When cubic CsNaSe [F-43m] is calculated with SCAN, the wavenumber of the lowest-lying optical phonon at the Brillouin zone centre (negative if imaginary) is 79.45 cm⁻¹.
We ran PBEsol on orthorhombic AlW₂ [Fmmm] and found that its polycrystalline transverse sound velocity is 2.759 km s⁻¹ and its Debye temperature from elastic constants is 369.2 K.
We ran HSEsol on orthorhombic LaScO3 [Pnma] and found that its calculated smallest direct gap is 5.841 eV. In the lab, it shows a band gap of 6.0 eV (onset of optical conductivity).
We ran PBEsol on orthorhombic LaAlO₃ [Imma] and found that its cell length a is 5.339 Å, its cell length b is 7.539 Å, its cell length c is 5.362 Å, its mass per unit volume is 6.583 g cm⁻³, its average nearest-neighbor distance is 2.010 Å and its shortest center-to-vertex distance in the Al coordination polyhedron is 1.899 Å. Experimentally, LaAlO3 (rhombohedral perovskite, R-3c) has a density of 6.51 g/cm³.